Task: estimate the PET-OMat-S (machine-learned potential) result for hexagonal CoAg in P-6m2, No. 187 (remark: without LO-TO splitting).
Answer: highest Γ-point phonon frequency 212 cm⁻¹

Q: What does r2SCAN give for tetragonal Y2PtZn in P4/mmm, No. 123?
A: The enthalpy of formation is -0.87 eV atom⁻¹.

Q: What does PBE+D3(BJ) give for CaF2 in Fm-3m (-2% biaxial strain in the (001) plane)?
A: The energy relative to the unstrained structure is 6.503 meV atom⁻¹ and the average in-plane stress (tensile positive) is -3.841 GPa.

Task: estimate the B3PW91 result for monoclinic Ge4SSe2Te in Pm, No. 6 (-0.75% uniaxial strain along [010]).
Answer: calculated electronic band gap 1.49 eV

Task: estimate the LAK result for rhombohedral AgTaO3 in R-3c, No. 167.
Answer: atomic volume 12.5 Å³/atom
Experiment gives AgTaO3 (R3c) a volume of 12.10 Å³/atom (diffraction).

Task: estimate the rSCAN result for hexagonal GaAlN2 in P-6m2, No. 187.
Answer: calculated electronic band gap 2.34 eV

Task: estimate the PBE+SOC result for Ag in Fm-3m.
Answer: electronic density of states near the Fermi level (within about 0.2 eV) 0.280 states/eV per atom and Fermi velocity averaged over the Fermi surface 13.90 10⁵ m/s

Q: What does PBEsol give for tetragonal SrZrO2Te in P4/mmm, No. 123?
A: The B_0 is 93 GPa.

Task: estimate the LDA result for TiNbSiGe in Pmmm.
Answer: calculated electronic band gap 0.00 eV

Q: What does WC give for NbO2 in C2/m (+1.5% biaxial strain in the (001) plane)?
A: The energy relative to the unstrained structure is 7.753 meV atom⁻¹ and the average in-plane stress (tensile positive) is 6.089 GPa.

Q: What does GLLB-SC give for monoclinic ZrSi2O6 in C2, No. 5 (+2% uniaxial strain along [100], other dimensions held)?
A: The m_e* is 0.70 m_0.

Q: What does PBE give for In2TeS in Fmmm (+1% biaxial strain in the (100) plane) (remark: doubtful: the gap is so narrow that the bands may be crossed or inverted)?
A: The calculated electronic band gap is 0.11 eV.

Task: estimate the PET-OMAD-S (machine-learned potential) result for hexagonal TiGe in P63/mmc, No. 194 (started as NiAs type).
Answer: atomic volume 17.4 Å³/atom

Task: estimate the RPBE result for Mn3Ge in Pm-3n.
Answer: magnetization M 0.60 μ_B/atom
Measurements on Mn3Ge (D0_22, I4/mmm) find a saturation moment per atom of 0.23 μB (298 K, composition Mn3.4Ge).

Q: What does PBE give for ferrite (Fe)?
A: The atomic volume is 11.4 Å³/atom.
Experimentally, it has a volume of 11.78 Å³/atom (298 K, diffraction).

Task: estimate the HSE06@PBE result for MgCd2ZnO4 in Cm (at 10 GPa).
Answer: calculated electronic band gap 1.91 eV

Task: estimate the PBE result for an isolated sheet of In3GaTe4 (+3% biaxial strain in its plane).
Answer: calculated electronic band gap 0.83 eV

Q: What does HSEsol give for hexagonal BiTeCl in P63mc, No. 186?
A: The calculated electronic band gap is 1.74 eV.
Experimentally, it has a band gap of 0.7 eV (polar hexagonal layered, optical spectroscopy).

Task: estimate the PBE+D3(BJ) result for Zr2Br3Cl5 in P1 (+2% biaxial strain in the (001) plane).
Answer: atomic volume 30.3 Å³/atom

Q: What does MACE-MPA-0+D3(BJ) (machine-learned potential) give for monoclinic Lu4S5O in Cm, No. 8?
A: The G_VRH is 28.80 GPa, the Hill Young's modulus E_H is 77.30 GPa, the Poisson's ratio from the Hill-averaged bulk and shear moduli is 0.342, the polycrystalline longitudinal elastic wave velocity v_l is 4.061 km/s, the polycrystalline transverse sound velocity is 1.990 km/s and the Θ_D (elastic) is 245.1 K.

Task: estimate the PBE result for MnZnOS in P3m1.
Answer: magnetization M 1.25 μ_B/atom

Q: What does HSE06 give for cubic TiSiO4 in F-43m, No. 216?
A: The calculated E_g (direct) is 5.970 eV.

Q: What does HSE06 give for InAlO3 in R3c (on the lattice of InGaO3)?
A: The calculated electronic band gap is 3.41 eV.

Task: estimate the PBEsol result for hexagonal WMo2C3 in P-6m2, No. 187 (-2% uniaxial strain along [1-100]).
Answer: electronic density of states near the Fermi level (within about 0.2 eV) 0.196 states/eV per atom, energy relative to the unstrained structure 8.245 meV atom⁻¹ and uniaxial stress (tension positive) -12.34 GPa